Simulation summary

## rock-salt BaO (space group Fm-3m, No. 225)
HSE06 results
calculated electronic band gap: 3.26 eV
observed: band gap = 4.0 eV (rocksalt)

## SrS2 (space group C2/c)
HSE12 results
calculated electronic band gap: 2.90 eV
observed: SrS2 (C2/c): band gap = 2.47 eV (nanostructure, diffuse reflectance)

## ZnCdGe2P3As (space group P1)
HISS results
calculated electronic band gap: 1.93 eV

## CrMo<sub>3</sub>Ru<sub>2</sub> (space group R-3m, No. 166), biaxial ε<sub>∥</sub> = +1.2%, (11-20) plane
HSE06 results
calculated electronic band gap: 0.00 eV

## ZnSiSb2 (space group I-42d), +0.5% biaxial strain in the (100) plane
PBEsol+D3(BJ) results
calculated electronic band gap: 0.49 eV

## O<sub>4</sub>SnTi (space group I-4m2, No. 119), biaxial ε<sub>∥</sub> = +3%, (001) plane
HSE06 results
calculated electronic band gap: 3.74 eV

## Al<sub>2</sub>Ca<sub>2</sub>Cd<sub>3</sub>Ga<sub>2</sub>Zn (space group C2, No. 5), +2.25% shear, axes [001] and [010]
LDA results
calculated electronic band gap: 0.00 eV

## BiP<sub>4</sub>S<sub>4</sub>Sb<sub>3</sub> (space group P1, No. 1)
rVV10 results
calculated electronic band gap: 0.71 eV

## Au2B (space group Pnnm), on the lattice of Pt2B
PBEsol results
calculated electronic band gap: 0.00 eV

## Al<sub>2</sub>AsBi<sub>3</sub>GaIn (space group Pm, No. 6)
LDA results
calculated electronic band gap: 0.00 eV

## TaWTi2C4 (space group P3m1)
BLYP results
calculated electronic band gap: 0.00 eV

## NaPd<sub>2</sub> (space group Fd-3m, No. 227)
HISS results
calculated electronic band gap: 0.00 eV